- AlMoO$_{4}$ in Cmmm: r²SCAN bulk modulus 245 GPa
- SrVO3 in P-3m1: r²SCAN (remark: the magnetic order is undecided) largest atomic moment 0.93 μB, magnetisation 0.20 T, size of the spin polarisation at Fermi level 99 %, lead of parallel spins over the best other order 0.0 meV per magnetic atom
- HfTaMoSe6 in C2: r2SCAN+rVV10 net moment 0.00 μB per atom
- ThB in Cmcm: r²SCAN energy of formation -0.34 eV per atom
- Fe$_{3}$Ir$_{5}$B$_{2}$ in P4/mbm: r²SCAN bulk modulus 270 GPa
- Zn$_{2}$SnSb$_{2}$ (110) surface in Cmcm: r2SCAN+rVV10 work function 4.25 eV
- ZnGeN2 in I-42d, no spin: r²SCAN energy of formation -0.33 eV per atom
- HfGe in Pnma, no spin: r²SCAN density 11.49 g/cm³, cohesive energy 5.81 eV/atom, states at Fermi level 0.169 per eV per atom
- AgAl in Pmma: the learned potential PET-MAD, at its own relaxed structure and not DFT's volume in a learned potential, at its own relaxed structure 16.34 Å³ per atom, formation energy in a learned potential, at its own relaxed structures 0.015 eV per atom, energy above rivals in a learned potential, at its own relaxed structures 61 meV per atom [measured: AgAl (R-3m): volume = 17.18 Å³/atom (diffraction)]
- RbCeHgO3 in P-1: r²SCAN net moment 0.00 μB per atom
- Co$_{2}$PdAl$_{4}$ in I4/mmm: r²SCAN volume 13.9 Å³ per atom
- ZrTiO$_{4}$ (110) surface in P2/c: r²SCAN surface energy 0.83 J/m²
- RbCoO2 in P-1: r2SCAN+U shear modulus 14 GPa, Young's modulus 34 GPa
- Ti15Mn8Co8Ga in F-43m: r²SCAN shear modulus 105 GPa, Young's modulus 269 GPa
- Sc7Pd3H8 in P4/mmm: r²SCAN (remark: the crystal is unstable) energy to give off H2 2.02 eV per molecule
- CdSc2O4 in Fd-3m: r²SCAN volume 13.0 Å³ per atom
- Nb5Fe3 in R-3m: r²SCAN calculated band gap 0.00 eV
- Ti$_{2}$V (0001) surface in P$\bar{3}$m1: r2SCAN+D4 surface energy 2.23 J/m²
- In$_{2}$CrO$_{3}$ in P$\bar{3}$: r2SCAN+U density 6.48 g/cm³, energy above competing phases 70 meV/atom, states at Fermi level 0.09 per eV per atom
- Pd$_{2}$SeS in Pmc2$_{1}$: r2SCAN+rVV10 density 7.27 g/cm³, energy above competing phases 3 meV/atom, cohesive energy 4.09 eV/atom
- BiNiO$_{2}$F in Imma: r2SCAN+rVV10 largest atomic moment 1.62 μB, magnetisation 0.00 T, lead of parallel spins over the best other order -90 meV per magnetic atom
- Sr$_{7}$Cu$_{4}$Tc$_{6}$O$_{21}$ in P$\bar{1}$: r2SCAN+U net moment 0.00 μB per atom
- V$_{3}$CrGa$_{2}$N$_{2}$ in P3m1: r²SCAN density 6.62 g/cm³, energy above competing phases 47 meV/atom, cohesive energy 4.85 eV/atom, states at Fermi level 0.52 per eV per atom
- CsAsTe (110) surface in I$\bar{4}$: r2SCAN+rVV10 surface energy 0.10 J/m²